Crystal, Symmetry, System, Functional, Remark, Result, expt.
Sr8NiFe6RhO24, Pm-3m, -, DFT-r2SCAN, -, energy above competing phases 14 meV/atom; states at Fermi level 0.27 per eV per atom, -
Li4ZrO4, Cmcm, -, DFT-r2SCAN, -, volume 11 Å³/atom, -
(13-41)-oriented La6Cu7Sb8 surface, R3, -, DFT-r2SCAN, -, surface energy 0.8 J/m2, -
V3Si5As, C2, -, r2SCAN+rVV10, -, energy of formation -0.4 eV/atom, -
Sc3Ni6Al2, Im-3m, "(211) surface, no spin", DFT-r2SCAN, -, surface energy 2.1 J/m2, -
ZrTi2N3, P-3m1, -, DFT-r2SCAN, -, energy of formation -1.9 eV/atom, -
(100)-oriented LaCu4Al surface, Cmmm, -, DFT-r2SCAN, -, surface energy 1.4 J/m2, -
Ge13As4Te2, Fd-3m, -, r2SCAN+rVV10, -, density 5.39 g/cm³; energy above competing phases 142 meV/atom; cohesive energy 3.58 eV/atom; states at Fermi level 0.15 per eV per atom, -
ordered AlSb0.5As0.5, P-4m2, -, r2SCAN+rVV10, -, bulk modulus 66 GPa, -
Sm6WO12, R-3, -, DFT-HSE06, 4f moments left out, net moment 0.0 μB/atom, -
ordered Hg0.4Zn0.6SnP2, Fdd2, -, DD-r2SCANH with spin-orbit coupling, -, excess of the least direct gap over the band gap by DD-r2SCANH 0.00 eV, -
Mg8Hg22BeRhSe32, P1, -, r2SCAN+rVV10, -, net moment 0.0 μB/atom, -
BiSn5Se6, P21/m, (100) surface, rev-vdW-DF2, -, work function 4.0 eV, -
(010)-oriented TiRe2FeAl2 surface, C2/m, -, DFT-r2SCAN, -, surface energy 2.2 J/m2, -
zinc-blende CdSe, F-43m, -, HSEsol, -, volume 28 Å³/atom, CdSe (P63mc): volume 28.05 Å³/atom (diffraction)
MnGe, P63/mmc, (20-23) surface, DFT-r2SCAN, -, surface energy 1.3 J/m2, -
ilmenite-type MgTiO3, -, F-on-O substitution (F_O), the study of a defect in HSE06 (with r2SCAN's lattice and size correction), -, "F's donor level below the conduction-band bottom, by HSE06 1.14 eV; defect's deepest level by HSE06, from the nearer band edge 1.14 eV", -
Ag16BiAl7B8Se32, P-4, element: Bi, "a learned potential, harmonic, on a structure that the potential relaxed and DFT didn't", -, "lowest optical phonon at Γ (negative if imaginary) by a learned potential -2 cm⁻¹; highest phonon at Γ without the LO shift by a learned potential 603 cm⁻¹; lowest phonon among the waves that double the cell (negative if imaginary) by a learned potential -10 cm⁻¹; most imaginary phonon (negative, or 0 if there is none) by a learned potential -10 cm⁻¹; top of the phonon spectrum by a learned potential 603 cm⁻¹", -
Cu2MgO4, I41/a, -, DFT-r2SCAN, -, density 5.33 g/cm³; energy above competing phases 12 meV/atom; cohesive energy 4.27 eV/atom, -
YHf3N5, Cm, -, DFT-r2SCAN, -, volume 14 Å³/atom, -
Mo5Ga, P-3m1, (01-11) surface, DFT-r2SCAN, -, surface energy 2.7 J/m2, -
Eu4As2O, I4/mmm, -, r2SCAN+rVV10, -, net moment 4.0 μB/atom, -
RbHfAsS, P21/m, elements: As and S, DFT-r2SCAN, -, energy of the cheapest swap of As and S 0.09 eV, -
Th7Ge2Si11, Pm, He at an interstitial site (He_i), DFT-r2SCAN, -, binding energy of one added He atom -0.95 eV; volume that one added He atom takes up 4.4 Å³; change of the cell's net moment with one He atom added 0.00 μB, -
Li4SiO4, Cmcm, -, DFT-r2SCAN, -, volume 9 Å³/atom, -
TlVO3, P-1, -, DFT-r2SCAN, -, net moment 0.0 μB/atom, -
GeMoO4, P21212, -, r2SCAN+U, -, volume 10 Å³/atom, -
MnAs, Fm-3m, "double counting: fixed, kelvin: 600", "r2SCAN+DMFT at 600 K with a fixed double counting, paramagnetic", -, paramagnet's gap by DMFT 0.0 eV; paramagnet's largest lasting local moment along one axis by DMFT 3.59 μB; largest instantaneous local moment along one axis by DMFT 3.75 μB, "MnAs (P63/mmc): band gap 0 eV (metallic, no gap)"
CsCuTeS7, P21, -, r2SCAN+rVV10, -, mean surface energy of the equilibrium shape 0.16 J/m²; flatness of the equilibrium shape 1.1, -
Co5Si3, P63/mcm, -, DFT-r2SCAN, -, net moment 0.6 μB/atom, -
AlTaO4, I41md, -, r2SCAN+rVV10, -, net moment 0.0 μB/atom, -
(01-12)-oriented Pb2La15Ga2Al13O48 surface, R3, -, DFT-r2SCAN, may be polar, surface energy 1.6 J/m2, -